DFT results

Mo4 Se1 Te7 [P3m1] | rev-vdW-DF2 | atomic volume 25 Å³ per atom
La4 O12 Ti3 [R-3], (0001) biaxial strain, ε = -2.25% | DFT-PBE | theoretical E$_{gap}$ 3.1 eV [experimental value: La4 O12 Ti3 (R-3): optical gap = 3.9 eV (at an unstated temperature, from a diffuse-reflectance Tauc plot, on a powder)]
Cr1 Ge1 O6 Sr2 [P-3m1] | BLYP | electronic DOS in a window of about ±0.2 eV centered on the Fermi energy 0.470 states/eV per atom | degree of spin polarisation around E$_{F}$ 100 % | largest atomic spin magnetic moment 1.892 μB
Cr3NiBi4 [P-3m1] | LAK (remark: doubtful: it includes the strain energy of another functional's geometry) | formation enthalpy 0.3 eV per atom
Ba1 O6 Pb1 Sn1 Zr1 [Pmmm] | DFT-PBEsol | density 7.640 g cm⁻³ | mean nearest-neighbour distance 2.230 Å | unit-cell edge length a 4.159 Å | unit-cell parameter b 5.818 Å | c-axis length 5.842 Å | average Sn-site bond length (6 nearest neighbors) 2.060 Å
As2 Hf3 S3 [P-62m] | PET-OMAD-S (machine-learned potential) | frequency of the lowest Γ-point optical mode (negative values denote imaginary frequencies) 67.62 cm-1
Fe2BiAsO6 [R3], +3% biaxial strain in the (0001) plane, other dimensions held | PET-OMat-S (machine-learned potential) | strain energy per atom 15.57 meV/atom | mean in-plane stress σ$_{∥}$ (positive = tensile) 6.058 GPa
wurtzite CdSe [P63mc] | DFT-PBEsol | B$_{0}$ 52 GPa [experimental value: bulk modulus = 53 GPa (wurtzite)]
Nb2 S5 Se3 Sn2 [Cm] | rev-vdW-DF2 | density 4.846 g cm⁻³ | mean nearest-neighbour distance 2.519 Å | unit-cell edge length a 24.33 Å | unit-cell parameter b 3.599 Å | c-axis length 6.641 Å | β (conventional cell) 104.8 degrees
B2 C2 In1 Mg1 [Pmm2] | DFT-PBEsol | electronic DOS in a window of about ±0.2 eV centered on the Fermi energy 0.178 states/eV per atom
Hf1 Mo2 N4 W1 [P2/m] | DFT-PBE | unit-cell edge length a 4.996 Å | unit-cell parameter b 2.922 Å | c-axis length 5.779 Å | density 12.01 g cm⁻³ | mean nearest-neighbour distance 2.198 Å | β (conventional cell) 90.31 degrees
Cl1 O1 V1 [Pmmn], (001) biaxial strain, ε = +2.25% | DFT (LDA) (remark: doubtful: it relaxed to a cell whose proportions differ from the given one's by over 8%) | largest atomic spin magnetic moment 2.066 μB | strain energy per atom 10.48 meV/atom | mean in-plane stress σ$_{∥}$ (positive = tensile) 5.060 GPa [experimental value: unstrained Cl1 O1 V1 (orthorhombic, Pmmn): ordered moment = 1.48 μB (for V, 4 K)]
Se2 Te2 Ti1 W1 [P-6m2] | r2SCAN+D3(BJ) | density 7.564 g cm⁻³ | mean nearest-neighbour distance 2.650 Å | unit-cell edge length a 3.466 Å | c-axis length 13.61 Å | average Ti-site bond length (6 nearest neighbors) 2.732 Å
Re1 Se1 Te1, sheet | rSCAN | electronic DOS in a window of about ±0.2 eV centered on the Fermi energy 0.660 states/eV per atom
Ga1 Nb1 O4 [I-4m2] | MACE-MPA-0 (machine-learned potential) | B$_{0}$ 165 GPa
Al1 Ga2 O6 Sc1 [Cm], external pressure of 2.5 GPa | GLLB-SC | m$_{e}$* 0.39 m0
Al8C3Si3 [Cm], -2% biaxial strain in the (001) plane | PET-OMat-S (machine-learned potential) | strain energy per atom 7.439 meV/atom | mean in-plane stress σ$_{∥}$ (positive = tensile) -3.789 GPa
InGaN2 [P-4m2] | DFT-PBEsol (remark: without LO-TO splitting) | highest optical phonon frequency at Γ 612 cm-1
Pb3Ge5 [P3m1] | MS2 | atomic volume 29 Å³ per atom
Au3 Se2 Ta1 Te2 [Cmm2] | HSE03 | theoretical E$_{gap}$ 1.3 eV
La1 Pb3 [Pm-3m], in the unit cell of LaSn$_{3}$ | rev-vdW-DF2 (remark: doubtful) | electronic DOS in a window of about ±0.2 eV centered on the Fermi energy 0.610 states/eV per atom | avg. Fermi velocity v$_{F}$ 5.761 10⁵ m/s
Ge5 Si4 Sn1 [Cm] | DFT (LDA) | formation enthalpy 0.0 eV per atom
tetragonal perovskite SrRuO$_{3}$ [I4/mcm], (001) biaxial strain, ε = +0.75% | PET-OMat-S (machine-learned potential) | atomic volume 13 Å³ per atom [experimental value: unstrained SrRuO3 (Pnma): volume = 12.08 Å³/atom (diffraction)]
Co3 Fe5 Ni2 [Cmmm] | DFT-r2SCAN | magnetic moment per atom 2.2 μB per atom